According to r²SCAN, Sc2CuAs (P2_1/m, monoclinic) has a reflectivity for light of wavelength 450 nm of 43 %, a reflectivity for light of wavelength 550 nm of 35 %, a reflectivity for light of wavelength 633 nm of 38 % and a reflectivity for light of wavelength 650 nm of 40 %.

At the r²SCAN+U+rVV10 level, KCu2MoBr8 (P-1, triclinic) shows a net spin moment of 0.0 Bohr magnetons per atom.

At the r²SCAN level, MgIn2Ga6 (P6/mmm, hexagonal) shows an average partial charge on magnesium by Bader partitioning of 1.49 e, an average partial charge on indium by Bader partitioning of 0.12 e and an average partial charge on gallium by Bader partitioning of -0.28 e.

At the HSE level, Cs2Br5Cl12 (C2/m, monoclinic) shows a calculated E_g of 0.7 eV.

According to r²SCAN, Pd8As2P (C2/m, monoclinic) has a Pd 4d PDOS at E_F (states/eV/Pd atom) of 0.21, an As 4s PDOS at E_F (states/eV/As atom) of 0.055, an As 4p PDOS at E_F (states/eV/As atom) of 0.32 and a P 3p PDOS at E_F (states/eV/P atom) of 0.27.

According to r²SCAN + SOC, CuZnAuO4 (Imma, orthorhombic) has a r2SCAN-calculated gap including spin-orbit effects of 0.21 eV.

According to r²SCAN+rVV10 shifted to the HSE06 gap, ReBr3 (R-3m) has a static index of refraction (electronic only) of 2.60, an optical dielectric constant of 6.74, a refractive index at a wavelength of 589 nm of 2.46, a birefringence Δn at long wavelengths of 0.102, an optical anisotropy Δn (589 nm) of 0.699 and a photon energy at which the direct absorption coefficient reaches 1 μm⁻¹ of 1.48 eV.

At the HSE level, LiNbSiO5 (C2/c) shows a calculated E_g of 4.6 eV.

According to r²SCAN, Y2CrNiSi2C (Cm) has a mean atoms-in-molecules (AIM) basin volume for Y of 14.7 Å^3, a mean atoms-in-molecules (AIM) basin volume for Cr of 12.0 Å^3, a mean atoms-in-molecules (AIM) basin volume for Ni of 14.3 Å^3, a mean atoms-in-molecules (AIM) basin volume for Si of 20.9 Å^3 and a mean atoms-in-molecules (AIM) basin volume for C of 14.0 Å^3.

According to r²SCAN, RhZnGa2 (Cmcm, orthorhombic) has an imaginary part of the interband dielectric function at 0.5 eV of 34, an imaginary part of the interband dielectric function at 0.75 eV of 21, an imaginary part of the interband dielectric function at 1 eV of 24, an imaginary part of the interband dielectric function at 1.25 eV of 23, an imaginary part of the interband dielectric function at 1.5 eV of 25 and an imaginary part of the interband dielectric function at 2 eV of 15.

At the r²SCAN level, spinel CuCr2Se4 shows a ratio of absorption cross-section to particle volume for a small sphere suspended in water at wavelengths of 400 to 700 nm of 11 μm²/μm³ and a ratio of absorption cross-section to particle volume for a small sphere suspended in water at wavelengths of 700 to 1350 nm of 8.9 μm²/μm³.

At the r²SCAN level, InSbO3 (R3m, rhombohedral) shows a hole effective mass in the ab plane of 2.0 m0 and a hole mass parallel to the c-axis of 2.8 m0.

In experiments on C4H10Cl2N2NiO2 (P21/c), the volume is 11.57 Å³/atom (150 K, diffraction). At the r²SCAN+rVV10 level, C4H10Cl2N2NiO2 (P2_1/c, monoclinic) shows a volume of 11 Å^3/atom.

According to r²SCAN, Ca5In2As6 (Pbam) has a r²SCAN bandgap excluding SOC of 0.62 eV.

At the r²SCAN level, CaCuCrS3 (P2_1/m, monoclinic) shows a m_e*[010] of 1.0 m0, a m_e*[001] of 7.1 m0 and an electron effective mass perpendicular to the bc plane of 12 m0.

According to r²SCAN+U shifted to the HSE06 gap, RbMnHfF7 (Cmcm, orthorhombic) has a static index of refraction (electronic only) of 1.50, an optical dielectric constant of 2.24, a refractive index at a wavelength of 589 nm of 1.50, a birefringence Δn at long wavelengths of 0.004, an optical anisotropy Δn (589 nm) of 0.004 and an Abbe number V_d of 85.